Ba2BiTaO6 (R-3) (-0.8% biaxial strain in the (0001) plane) was studied in PBE, where its calculated bandgap energy equals 2.51 eV. When Ba2BiTaO6 (R-3) is measured, the band gap is 3.2 eV (film, 40 nm, optical absorption).

Within LDA, Pb2InAsO6 (P4/mmm) is found to have a DOS within ~0.2 eV of EF of 0.041 states/eV per atom.

Within LDA, YScAlN3 (Cm) (remark: doubtful: the gap is so narrow that the bands may be inverted) is found to have a hole effective mass mh* harmonically averaged over directions of 0.421 m_0.

TaNbCN (P3m1) (-0.5% uniaxial strain along [1-100]) was studied in PET-OMAD-S (machine-learned potential), where its volume equals 10.9 Å3/atom.